When Cu4 Fe1 S4 (I-42m) (under 1.5 GPa) is calculated with HSE06, the atomic volume is 17 Å^3/atom. We ran v2-sregTM on Ge2 W1 (I4/mmm) (uniaxial strain ε = -1% along [110]) and found that its density of states within about 0.2 eV of the Fermi energy is 0.249 states/eV per atom and its average Fermi velocity is 4.513 10⁵ m/s. We ran HSE06 on Mg3Co2Ga (P4/mmm) (remark: doubtful: it relaxed to a cell whose proportions differ from the given one's by over 8%) and found that its density of states within about 0.2 eV of the Fermi energy is 0.313 states/eV per atom, its electron spin polarization in an energy window around EF is -3.02 %, its modulus of rigidity (Hill average) is 34.59 GPa, its isotropic Young's modulus in the Voigt–Reuss–Hill (VRH) scheme is 86.74 GPa, its elastic stiffness c11 is 82.38 GPa and its elastic stiffness c12 is 40.79 GPa. We ran HSE06 on Al1 Co2 Lu2 (Immm) and found that its theoretical Eg is 0.0 eV. We ran HSE06 on Bi1 Ca4 Cl1 Te2 (I4/mmm) and found that its theoretical smallest direct gap is 1.821 eV. When RhPdCuAl (F-43m) (+2% biaxial strain in the (111) plane) is calculated with r2SCAN+D3(BJ), the density of states within about 0.2 eV of the Fermi energy is 0.255 states/eV per atom, the average Fermi velocity is 6.771 10⁵ m/s, the energy difference ΔE with respect to the unstrained lattice is 12.36 meV/atom and the average of the two in-plane principal stresses (tension taken as positive) is 7.363 GPa. We ran r²SCAN on Ti3GaN2 (P63/mmc) and found that its ΔEf is -1.5 eV/atom. When AgInSe2 (P3m1) is calculated with PBEsol+D3 (remark: doubtful: it includes the strain energy of another functional's geometry), the total-energy difference E − E_I-42d is 84.98 meV/atom. We ran LDA on Ca1 Li2 Na2 P2 (R-3m) (uniaxial strain ε = -1.6% along [1-100]) and found that its energy difference ΔE with respect to the unstrained lattice is 1.363 meV/atom and its applied uniaxial stress (σ > 0 for tension) is -1.476 GPa. When Ba3 La4 S9 (R3) is calculated with r²SCAN (remark: doubtful), the directional harmonic mean hole mass ⟨1/mh*⟩⁻¹ is 1.199 m_e. We ran r²SCAN on Cu4 Hf1 Sc1 (P4/mmm) and found that its basal-plane ρe-ph at 300 K is 21.48 μΩ-cm, its phonon-limited electrical resistivity ρc at 300 K is 70.62 μΩ-cm, its electron-phonon coupling constant λ is 0.309 and its electron mean free path at 300 K is 8.826 nm. When As1 B1 Si2 (I-42d) is calculated with HSE06 (remark: doubtful: it includes the strain energy of another functional's geometry), the ΔEf is -0.1 eV/atom. We ran r2SCAN+D3(BJ) on zinc-blende ZnSe (F-43m) (uniaxial strain ε = +3% along [110]) and found that its atomic volume is 22 Å^3/atom. When unstrained ZnSe (F-43m) is measured, the volume is 22.76 Å³/atom (diffraction). We ran r2SCAN+rVV10 on S1 Sb2 Se1 Te1 (P2/m) (remark: doubtful: the gap is so narrow that the bands may be crossed or inverted) and found that its theoretical Eg is 0.1 eV. We ran PET-OMAD-S (machine-learned potential) on C1 Ge2 Pt3 Zr3 (I-4m2) and found that its ΔEf is -0.5 eV/atom. We ran PET-OMAD-S (machine-learned potential) on Mg2GeO4 (Fd-3m) (+3% uniaxial strain along [001]) (remark: without LO-TO splitting) and found that its ω_max(Γ) is 747 cm⁻¹. As measured, unstrained Mg2GeO4 (Fd-3m) has a highest zone-centre phonon of 777 cm⁻¹ (powder, Raman).